PBEsol gives Ag$_3$Sb (Pmm2) a DOS within ~0.2 eV of E$_F$ of 0.274 states/eV per atom and a Fermi velocity averaged over the Fermi surface of 9.299 10⁵ m/s.

When SnCu3 (Pmmn) is measured, the shear modulus is 41.69 GPa (293 K, from Young's modulus and Poisson's ratio measured in compression). When SnCu3 (orthorhombic, Cmcm) is measured, the Young's modulus is 134 GPa. PBEsol predicts that SnCu$_3$ (Pm$\bar{3}$m) has a DOS within ~0.2 eV of E$_F$ of 0.282 states/eV per atom, a Fermi velocity averaged over the Fermi surface of 10.91 10⁵ m/s, a Voigt–Reuss–Hill shear modulus of 45.68 GPa, a VRH-averaged elastic modulus E of 122.7 GPa, a C$_{11}$ of 177.0 GPa and a C$_{12}$ of 106.8 GPa.

rSCAN predicts that Ga$_2$RhLi (Fm$\bar{3}$m) has a DOS within ~0.2 eV of E$_F$ of 0.345 states/eV per atom and a Fermi velocity averaged over the Fermi surface of 8.987 10⁵ m/s.

TPSS gives rock-salt TaC (under an applied pressure of 7.5 GPa) a DOS within ~0.2 eV of E$_F$ of 0.306 states/eV per atom and a Fermi velocity averaged over the Fermi surface of 9.745 10⁵ m/s.

r²SCAN predicts that fluorite-type In$_2$Au ((001) plane strained biaxially by -3%) has a DOS within ~0.2 eV of E$_F$ of 0.319 states/eV per atom, a Fermi velocity averaged over the Fermi surface of 12.03 10⁵ m/s and a direction-averaged in-plane stress σ$_{ip}$ (positive for tension) of -2.679 GPa.

Measurements on Nb (Im-3m) at ambient pressure find a plasma energy of 7.91 eV (from infrared Drude fit, optical) and a product of resistivity and mean free path of 3.7 10⁻¹⁶ Ω m² (the empirical constant of Goodman and Kuhn). r²SCAN predicts that Nb (under an applied pressure of 12 GPa) has a DOS within ~0.2 eV of E$_F$ of 1.369 states/eV per atom, a Fermi velocity averaged over the Fermi surface of 6.195 10⁵ m/s, a polarization-averaged intraband plasma energy of 9.837 eV and a ρ$_{0λ}$ averaged over transport directions of 3.779 10⁻¹⁶ Ω m².

WC predicts that BP (P6$_3$/mmc) has a DOS within ~0.2 eV of E$_F$ of 0.269 states/eV per atom and a Fermi velocity averaged over the Fermi surface of 10.49 10⁵ m/s.

LDA predicts that AuBr (Cmcm) has a DOS within ~0.2 eV of E$_F$ of 0.211 states/eV per atom and a Fermi velocity averaged over the Fermi surface of 3.720 10⁵ m/s.

PBEsol predicts that epsilon-Ti$_2$N (P4$_2$/mnm) has a DOS within ~0.2 eV of E$_F$ of 0.475 states/eV per atom, a polarization-averaged intraband plasma energy of 3.908 eV, a basal-plane Drude plasma energy ħω_p of 3.174 eV, a Drude ħω_p (c-axis component) of 5.066 eV, a ρ$_{0λ}$ averaged over transport directions of 12.63 10⁻¹⁶ Ω m² and an in-plane ρ$_0$ × λ (⊥ c) of 19.47 10⁻¹⁶ Ω m².

LDA gives shandite Sn$_2$Ni$_3$S$_2$ (uniaxially strained by +2.4% along [0001], zero transverse strain) a DOS within ~0.2 eV of E$_F$ of 0.547 states/eV per atom, a strain energy E$_s$ of 5.229 meV per atom and a σ$_{uniaxial}$ (tensile > 0) of 4.062 GPa.

PBEsol gives InLaGe (P6$_3$/mmc) a DOS within ~0.2 eV of E$_F$ of 0.313 states/eV per atom, a Voigt–Reuss–Hill shear modulus of 33.34 GPa, a VRH-averaged elastic modulus E of 85.29 GPa, a polarization-averaged intraband plasma energy of 2.886 eV, a basal-plane Drude plasma energy ħω_p of 3.023 eV and a Drude ħω_p (c-axis component) of 2.591 eV.

PBEsol gives cubic ReO$_3$ (Pm$\bar{3}$m) (under an applied pressure of 10 GPa) (remark: doubtful) a DOS within ~0.2 eV of E$_F$ of 0.207 states/eV per atom.

PBEsol predicts that δ-TiH2 (Fm-3m) has a DOS within ~0.2 eV of E$_F$ of 0.562 states/eV per atom, a Fermi velocity averaged over the Fermi surface of 1.948 10⁵ m/s, a polarization-averaged intraband plasma energy of 2.952 eV and a ρ$_{0λ}$ averaged over transport directions of 10.65 10⁻¹⁶ Ω m².

PBEsol gives AlB2-type YB$_2$ ((10$\bar{1}$0) plane strained biaxially by +0.75%) a DOS within ~0.2 eV of E$_F$ of 0.334 states/eV per atom, a Fermi velocity averaged over the Fermi surface of 6.000 10⁵ m/s, a polarization-averaged intraband plasma energy of 5.253 eV, a ρ$_{0λ}$ averaged over transport directions of 11.26 10⁻¹⁶ Ω m², a strain energy E$_s$ of 1.797 meV per atom and a direction-averaged in-plane stress σ$_{ip}$ (positive for tension) of 3.112 GPa.

optB88-vdW gives Hf (Fm-3m) a DOS within ~0.2 eV of E$_F$ of 1.486 states/eV per atom and a Fermi velocity averaged over the Fermi surface of 4.532 10⁵ m/s.

PBEsol predicts that TiAg (I4$_1$/amd) has a DOS within ~0.2 eV of E$_F$ of 1.014 states/eV per atom, a Fermi velocity averaged over the Fermi surface of 2.515 10⁵ m/s, a spin polarization around the Fermi energy of 53.13 %, a largest atomic spin magnetic moment of 1.043 Bohr magnetons, a polarization-averaged intraband plasma energy of 3.918 eV and a basal-plane Drude plasma energy ħω_p of 3.814 eV.

PBEsol gives SnNi$_2$Lu (Fm$\bar{3}$m) (with the lattice vectors of LuPd$_2$Sn) a DOS within ~0.2 eV of E$_F$ of 0.722 states/eV per atom, a Fermi velocity averaged over the Fermi surface of 4.041 10⁵ m/s and a largest atomic spin magnetic moment of 0.000 Bohr magnetons.

r²SCAN gives SnSi$_7$ (P3m1) a DOS within ~0.2 eV of E$_F$ of 0.074 states/eV per atom.

r²SCAN predicts that B2 TiRu has a DOS within ~0.2 eV of E$_F$ of 0.227 states/eV per atom, a Fermi velocity averaged over the Fermi surface of 7.584 10⁵ m/s, a polarization-averaged intraband plasma energy of 4.699 eV and a ρ$_{0λ}$ averaged over transport directions of 16.64 10⁻¹⁶ Ω m².

PBEsol gives Mo2NbCN2 (P3m1) a DOS within ~0.2 eV of E$_F$ of 0.321 states/eV per atom, a Voigt–Reuss–Hill shear modulus of 215.6 GPa, a VRH-averaged elastic modulus E of 538.6 GPa, a C$_{11}$ of 629.9 GPa, a C$_{12}$ of 184.8 GPa and a C$_{13}$ of 210.7 GPa.

PBE+D3(BJ) predicts that CaGe (Cmcm) has a DOS within ~0.2 eV of E$_F$ of 0.436 states/eV per atom and a Fermi velocity averaged over the Fermi surface of 4.269 10⁵ m/s.

PBEsol gives Sr2CuO3 (Immm) (on the lattice of Sr2PdO3) a DOS within ~0.2 eV of E$_F$ of 0.120 states/eV per atom.

LAK predicts that vacancy-ordered double perovskite Cs2WCl6 (Fm-3m) has a DOS within ~0.2 eV of E$_F$ of 1.479 states/eV per atom.

Experimentally, TiNbCN (alloy, Fm-3m) has a Young's modulus of 460 GPa (sound velocity). PBEsol predicts that TiNbCN (P4/mmm) has a DOS within ~0.2 eV of E$_F$ of 0.363 states/eV per atom, a Fermi velocity averaged over the Fermi surface of 7.518 10⁵ m/s, a Voigt–Reuss–Hill shear modulus of 199.1 GPa, a VRH-averaged elastic modulus E of 491.4 GPa, a C$_{11}$ of 556.0 GPa and a C$_{12}$ of 236.3 GPa.